Task: estimate the DFT (r2SCAN) result for B4Ce(111) (space group P4/mbm).
Answer: surface energy 2.1 J/m²

Q: What does DFT (r2SCAN) give for WAs2 (space group C2/m)?
A: The bulk modulus is 160 GPa.

Q: What does DFT (r2SCAN) give for Au2LaPd4 (space group I4/mmm)?
A: The bulk modulus is 139 GPa.

Q: What does the study of a defect (r2SCAN, against HSE06's band edges) give for a fluorine interstitial defect (F(i)) in Mg2O3Zn (space group P-3m1)?
A: The defect's formation energy in mid-gap, under the growth that favours it is 4.32 eV and the interstitial's formation energy in mid-gap, from its element is 0.99 eV.

Task: estimate the r2SCAN+D4 result for CClLa (space group C2/m).
Answer: volume 23 Å³ per atom

Q: What does DFT (r2SCAN) give for As4CrFe3 (space group Pm)?
A: The density is 7.25 g/cm³, the energy above competing phases is 49 meV/atom, the cohesive energy is 3.75 eV/atom and the states at Fermi level is 0.52 per eV per atom.

Q: What does DFT (r2SCAN) give for BaCl2F2Pb(101) (space group P4mm)?
A: The surface energy is 0.4 J/m².

Q: What does r2SCAN+rVV10 give for BS4Tb5 (space group I4/m) (remark: 4f levels left out)?
A: The calculated band gap is 0.0 eV.

Task: estimate the DFT (r2SCAN) result for ordered Hg0.25Cd0.75O(210) (space group Pmn2_1).
Answer: surface energy 0.8 J/m²

Q: What does DFT (r2SCAN) give for La3Sn (space group Pm-3m)?
A: The density is 6.92 g/cm³, the energy above competing phases is -2 meV/atom, the cohesive energy is 4.32 eV/atom and the states at Fermi level is 1.25 per eV per atom.

Task: estimate the DFT (r2SCAN) result for a neutral vacancy on the nitrogen sublattice (VN) in AlN2Ti3 MAX phase (nitrogen-rich environment).
Answer: formation energy 3.8 eV

Task: estimate the DFT (r2SCAN) result for BiZrO4 (space group P-1).
Answer: shear modulus 47 GPa and Young's modulus 125 GPa

Q: What does DFT (r2SCAN) give for Ag2Al5 (space group R-3m)?
A: The density is 5.10 g/cm³, the energy above competing phases is 13 meV/atom, the cohesive energy is 3.40 eV/atom and the states at Fermi level is 0.35 per eV per atom.

Task: estimate the hybrid DFT (HSE06) result for Tb2AlTe (space group Cmcm) (remark: 4f levels left out).
Answer: calculated band gap 0.0 eV

Task: estimate the r2SCAN+D4 result for OS2Sb2 (space group P4/nmm).
Answer: calculated band gap 0.3 eV

Task: estimate the a hybrid's calculation of manganese's light (HSE06 ΔSCF on r2SCAN+U's structure, scaled to measurement) result for orthorhombic CsCaI3 (space group Pnma) (ion: Mn2+).
Answer: energy of Mn²⁺'s emission 2.177 eV

Task: estimate the r2SCAN+rVV10 result for Au3Bi2Rb3 (space group R-3m).
Answer: calculated least direct gap 1.41 eV and calculated band gap with spin-orbit coupling 0.95 eV

Q: What does r2SCAN+rVV10 give for Bi6In2Sr5(100) (space group Pbam)?
A: The surface energy is 0.6 J/m².

Task: estimate the r2SCAN+rVV10 result for Bi3InTe6 (space group R-3m).
Answer: magnetic moment 0.0 μB per atom

Q: What does r2SCAN+rVV10 give for In5SnSb3Te (space group C2221)?
A: The calculated band gap is 0.1 eV.

Task: estimate the DFT (r2SCAN) result for As8Ge15P24Zn16Zr(1-32) (space group P1).
Answer: surface energy 0.8 J/m²

Task: estimate the DFT (r2SCAN) result for ErGeNiSi2(010) (space group Cmmm) (non-spin-polarized).
Answer: surface energy 1.5 J/m²

Task: estimate the DFT-PBEsol result for Bi3CuZr5 (space group P6_3/mcm).
Answer: formation energy -0.5 eV per atom

Task: estimate the HSEsol result for Cu7In8SnTe16 (space group I-4).
Answer: calculated band gap 0.0 eV